Computed values

Within DFT (PBE), In4Te2SeS in Fmm2 (at 2 GPa) is found to have a volume of 28.7 Å³/atom.

AuIn2 in Fm-3m (+0.5% biaxial strain in the (001) plane) was studied in DFT (PBE), where its volume equals 25.1 Å³/atom. As measured, unstrained AuIn2 (Fm-3m) has a volume of 22.91 Å³/atom (diffraction).

Mo3 Re1 S8 in Pmm2 (-3% biaxial strain parallel to (010)) was studied in DFT (r2SCAN), where its density of states within about 0.4 eV of the Fermi level equals 0.211 states/eV per atom.

Co5Pd3 in P-6m2 was studied in MACE-MPA-0 (machine-learned potential), where its bulk modulus equals 177 GPa.

KThCuS3 in Cmcm was studied in DFT (PBEsol), where its electron effective mass equals 0.96 m_e.

Within PET-OMat-S (machine-learned potential), Cd4 Ni1 in Im-3m is found to have a longitudinal speed of sound in a polycrystal of 3.454 km/s, a transverse speed of sound in a polycrystal of 1.891 km/s and an elastic Debye temperature of 221.3 K.

Hg5 Se4 Te1 in I-4m2 (+2% strain along [001], no Poisson relaxation) was studied in MACE-MPA-0 (machine-learned potential), where its lowest optical phonon at the zone centre (negative if imaginary) equals 21.39 cm⁻¹.

B2 Be2 Ta1 V1 in P-6m2 was studied in DFT (PBEsol), where its volume equals 9.1 Å³/atom.

HfSiC2 in P63mc (+1.5% biaxial strain in the (0001) plane) was studied in DFT (LDA), where its computed band gap equals 0.99 eV.

Within DFT (PBE), Bi1 Ge1 Sb1 Te4 in P2 is found to have a formation energy of -0.06 eV/atom.

Within DFT (PBE), Fe1 Ge1 Ni1 in P6_3/mmc (+0.8% biaxial strain parallel to (11-20)) is found to have a density of states within about 0.2 eV of the Fermi level of 0.891 states/eV per atom, a spin polarisation near the Fermi level of -51.39 %, a largest spin moment on one atom of 2.326 μB, an energy relative to the unstrained cell of -1.119 meV/atom and a mean in-plane stress, positive in tension of 0.064 GPa.

Cr5 N12 Ta5 in P321 was studied in hybrid DFT (HSE06), where its largest spin moment on one atom equals 2.372 μB.

Within DFT (PBE), an isolated sheet of Hf3 Se5 Te1 (isotropic in-plane strain of +2.4%) is found to have an electron affinity of 4.82 eV.

TaSiC2 in P63mc was studied in MACE-MPA-0 (machine-learned potential), where its shear modulus (Hill average) equals 49.44 GPa, its Young's modulus (Hill average) equals 134.9 GPa, its elastic constant C11 equals 244.8 GPa, its elastic constant C12 equals 108.2 GPa, its elastic constant C13 equals 139.3 GPa and its elastic constant C33 equals 225.3 GPa.

B19 TiPd in Pmma (+1.5% uniaxial strain along [010]) was studied in DFT (PBE), where its lattice constant a equals 4.563 Å, its lattice constant b equals 2.841 Å, its lattice constant c equals 4.882 Å, its density equals 8.096 g/cm³, its mean distance to the nearest neighbour equals 2.738 Å and its shortest distance from Pd to its first shell of neighbours equals 2.738 Å. In experiments on TiPd (Pmma), a = 4.55 Å (powder, X-ray diffraction, on the paper's own axes).

C5 Ti8 in R-3m (+3% biaxial strain parallel to (0001)) was studied in GFN1-xTB (tight binding), where its energy relative to the unstrained cell equals 22.01 meV/atom and its mean in-plane stress, positive in tension equals 9.230 GPa.